Calculated properties

We ran rVV10 on GeBi4STe6 [P-3m1, no. 164] and found that its lowest zone-center optical phonon frequency (negative if imaginary) is 14.94 cm⁻¹.
When Pt3Cu [I4/mmm] (on the lattice of Co3Cu) is calculated with DFT-PBEsol (remark: without LO-TO splitting), the highest optical phonon frequency at Γ is 381 cm⁻¹.
When In2MnS2Se2 [P1, no. 1] (cell parameters taken from MnGa2S2Se2) is calculated with TASK, the theoretical Eg is 2.19 eV.
We ran DFT-PBEsol on V2ZnN4 [Fd-3m, no. 227] and found that its heat of formation is -0.56 eV atom⁻¹.
We ran PBEsol+D3(BJ) on Be2SeTe [I-42d, no. 122] and found that its hole eff. mass (directional harmonic avg.) is 0.399 m_0.
We ran vdW-DF3-opt2 on Ag5Zr [Cmmm, no. 65] (cell parameters taken from ZrPd5) and found that its density of states N(E) averaged over approximately EF ± 0.2 eV is 0.695 states/eV per atom.
We ran hybrid DFT (HSE06) on MgBaO2 [P4/mmm, no. 123] and found that its theoretical Eg is 1.46 eV.
We ran hybrid DFT (HSE06) on NiFeHfSi2 [I-4m2, no. 119] (uniaxial [001] strain of -1.6%) and found that its lowest zone-center optical phonon frequency (negative if imaginary) is 136.4 cm⁻¹.
When epsilon-TiO (+3% (0001) biaxial strain) is calculated with rSCAN, the volume is 10.7 Å³/atom. In experiments on unstrained TiO (Fm-3m), the volume is 9.89 Å³/atom (diffraction).
We ran r2SCAN+D3(BJ) on N3Cl [Cmc2_1, no. 36] and found that its volume is 17.0 Å³/atom.
When Ba3In2As3P [C2] is calculated with DFT (r2SCAN), the heat of formation is -1.08 eV atom⁻¹.
When In5GaP4Sb2 [C222] (+1% uniaxial strain along [010]) is calculated with DFT-PBEsol, the theoretical Eg is 0.00 eV.
When Al5W [R32, no. 155] is calculated with HISS, the theoretical Eg is 0.00 eV.
When kesterite ZnAg2SiSe4 is calculated with PET-MAD-S 1.6 (machine-learned potential), the VRH shear modulus G is 13.91 GPa, the VRH-averaged elastic modulus E is 38.44 GPa, the elastic modulus C11 is 71.79 GPa, the elastic modulus C12 is 50.01 GPa, the elastic modulus C13 is 46.55 GPa and the elastic modulus C33 is 59.97 GPa.
We ran vdW-DF-C09 on SnZn2BaGe [Imm2, no. 44] and found that its density of states N(E) averaged over approximately EF ± 0.2 eV is 0.251 states/eV per atom.
We ran DFT-PBEsol on SnCdCu2STe3 [Cm, no. 8] (external pressure of 0.5 GPa) and found that its volume is 26.8 Å³/atom.